Calculated properties

PBEsol gives AgSn$_{2}$As$_{2}$ [R$\bar{3}$m, #166] a density ρ of 7.202 g/cm3, a mean nearest-neighbour distance of 2.744 Å, a lattice constant a of 3.970 Å, a c lattice constant of 25.09 Å and a mean distance between the silver site and the 6 closest atoms of 2.764 Å.

PBEsol predicts that YSc$_{2}$GaN$_{4}$ [P1, #1] has a density ρ of 5.345 g/cm3, a mean nearest-neighbour distance of 2.131 Å, a lattice constant a of 5.563 Å, a cell parameter along the b axis of 6.408 Å, a c lattice constant of 6.445 Å and an average first-shell bond length around the Ga site of 2.143 Å.

PBE gives Au$_{2}$Ni$_{3}$In$_{2}$ [Cm, #8] a density ρ of 11.20 g/cm3, a mean nearest-neighbour distance of 2.527 Å, a lattice constant a of 11.65 Å, a cell parameter along the b axis of 4.094 Å, a c lattice constant of 5.375 Å and an angle between the a and c axes of the conventional cell of 112.3 degrees.

PBEsol predicts that ordered TaSi$_{0.75}$Ge$_{0.25}$ [Pmmm, #47] (at a pressure of 10 GPa) has a density ρ of 12.26 g/cm3, a mean nearest-neighbour distance of 2.549 Å and a mean distance between the tantalum site and the 12 closest atoms of 2.795 Å.

PBE+D3(BJ) predicts that NbW$_{2}$ZrSe$_{8}$ [P3m1, #156] has a density ρ of 7.710 g/cm3, a mean nearest-neighbour distance of 2.588 Å, a lattice constant a of 3.404 Å, a c lattice constant of 25.41 Å and a mean distance between the zirconium site and the 6 closest atoms of 2.644 Å.

PBEsol predicts that TiSeS [Imma, #74] has a density ρ of 4.445 g/cm3, a mean nearest-neighbour distance of 2.448 Å, a lattice constant a of 6.887 Å, a cell parameter along the b axis of 7.087 Å, a c lattice constant of 9.730 Å and a mean distance between the titanium site and the 6 closest atoms of 2.471 Å.

PBEsol predicts that KTlTe [Pnma, #62] has a density ρ of 5.728 g/cm3, a mean nearest-neighbour distance of 3.261 Å, a lattice constant a of 7.383 Å, a cell parameter along the b axis of 5.428 Å, a c lattice constant of 10.74 Å and a mean distance between the potassium site and the 4 closest atoms of 3.454 Å.

In the lab, MnAl6 (Cmcm) shows a density of 3.31 g/cm³ (X-ray density, X-ray diffraction) and a = 7.552, b = 6.498, c = 8.87 Å (on the paper's own axes). PBEsol predicts that orthorhombic MnAl$_{6}$ has a density ρ of 3.424 g/cm3, a mean nearest-neighbour distance of 2.484 Å, a lattice constant a of 7.478 Å, a cell parameter along the b axis of 6.411 Å, a c lattice constant of 8.775 Å and a mean distance between the manganese site and the 10 closest atoms of 2.533 Å.

r2SCAN gives cubic perovskite CsZnF$_{3}$ a density ρ of 5.653 g/cm3, a mean nearest-neighbour distance of 2.283 Å, a lattice constant a of 4.217 Å and a mean distance between the zinc site and the 6 closest atoms of 2.108 Å.

LDA predicts that PbCdTe$_{2}$ [P3m1, #156] has a density ρ of 6.244 g/cm3, a mean nearest-neighbour distance of 2.849 Å, a lattice constant a of 4.527 Å, a c lattice constant of 8.612 Å and an average first-shell bond length around the Te site of 2.888 Å.

In experiments on K2MoCl6 (Fm-3m), a = 9.85 Å (powder). PBEsol gives K2MoCl6 [Fm-3m] a density ρ of 2.791 g/cm3, a mean nearest-neighbour distance of 2.604 Å, a lattice constant a of 9.728 Å and a mean distance between the molybdenum site and the 6 closest atoms of 2.365 Å.

PBE gives WGePt [I4mm, #107] a density ρ of 15.50 g/cm3, a mean nearest-neighbour distance of 2.624 Å, a lattice constant a of 3.499 Å, a c lattice constant of 7.900 Å and a mean distance between the platinum site and the 10 closest atoms of 2.769 Å.